DFT results

## trigonal MgAl2C2(0001)/cubic CaSe(100) junction
r²SCAN+rVV10 with HSE06 band edges results
hole barrier from MgAl2C2 into CaSe: 1.33 eV
electron barrier from CaSe into MgAl2C2: 1.01 eV

## rhombohedral PdCoO2(0001) on rhombohedral Ba3Nb2O8(0001)
r²SCAN+rVV10 results
remark: this method failed a lab check: work of separation
work of separation: 1.15 J m⁻²

## F-43m BeTe(110) on P4/nmm SnO(001)
r²SCAN+rVV10 results
work of separation: 0.355 J m⁻²
shortest distance across the interface: 2.53 Å
interface dipole Δ: 0.774 eV

## trigonal Rb2PtC2(10-10) on tetragonal ZrO2(100)
r²SCAN+rVV10 results
work of separation: 0.624 J m⁻²
shortest distance across the interface: 2.69 Å
interface dipole Δ: -1.92 eV

## cubic BeSe(110)/trigonal Rb2PtC2(10-10) junction
r²SCAN+rVV10 with HSE06 band edges results
hole barrier from BeSe into Rb2PtC2: -3.22 eV
electron barrier from Rb2PtC2 into BeSe: -1.37 eV

## tetragonal SiS2
r2SCAN meta-GGA results
V/N: 22 Å³ per atom
experiment: volume 21.34 Å³/atom (diffraction)

## cubic CaO(100) on tetragonal Ga2AsP(001) [zincblende (100)]
r²SCAN+rVV10 results
work of separation: 0.907 J m⁻²
shortest distance across the interface: 1.94 Å
interface dipole Δ: -2.78 eV

## Si/Si0.90625Ge0.09375 heterojunction on a (001) Si0.6875Ge0.3125 substrate
HSE06 + spin-orbit coupling results
electron barrier from Si into Si0.90625Ge0.09375: 0.0732 eV
hole barrier from Si into Si0.90625Ge0.09375: -0.0460 eV
theoretical band gap Eg of Si: 0.918 eV
theoretical band gap Eg of Si0.90625Ge0.09375: 0.945 eV

## Fm-3m Na2O(111) on I4/mmm Bi2O2Se(101)
r²SCAN+rVV10 results
work of separation: 0.782 J m⁻²
shortest distance across the interface: 2.13 Å
interface dipole Δ: -1.64 eV

## tetragonal SrS2(112) on orthorhombic BiInO3(010), fit 2
r²SCAN+rVV10 results
work of separation: 1.52 J m⁻²
shortest distance across the interface: 2.42 Å
interface dipole Δ: -0.437 eV

## Fm-3m TiN(100) on Pm-3m CsCl(110)
r²SCAN+rVV10 results
remark: this method failed a lab check: work of separation
work of separation: 0.424 J m⁻²

## fcc Cu(100)/cubic antiperovskite Ca3PN(100) contact, fit 3
r²SCAN+rVV10 with HSE06 band edges results
remark: this method failed a lab check: a barrier's change between two metals on one substrate
electron Schottky barrier: 1.38 eV
hole Schottky barrier: 0.241 eV

## 4H-CdBr2(0001)/orthorhombic BaCl2(001) junction
r²SCAN+rVV10 with HSE06 band edges results
hole barrier from CdBr2 into BaCl2: -0.857 eV
electron barrier from BaCl2 into CdBr2: -3.22 eV

## 4H-SiC covered by a-Ti0.5Zr0.5O1.45N0.36
dielectric-dependent PBE0 results
remark: a learned potential made the glass
theoretical Eg (insulator): 3.82 eV

## cubic AuZn(110)/rhombohedral CdCN2(01-12) contact
r²SCAN+rVV10 with HSE06 band edges results
remark: this method failed a lab check: a barrier's change between two metals on one substrate
electron Schottky barrier: 2.16 eV
hole Schottky barrier: 1.44 eV

## monolayer MoS2 on TiN(110)
r²SCAN+rVV10 with HSE06 band edges results
remark: this method failed a lab check: a barrier's change between two contacts, against spectra
electron Schottky barrier: 0.335 eV
hole Schottky barrier: 1.74 eV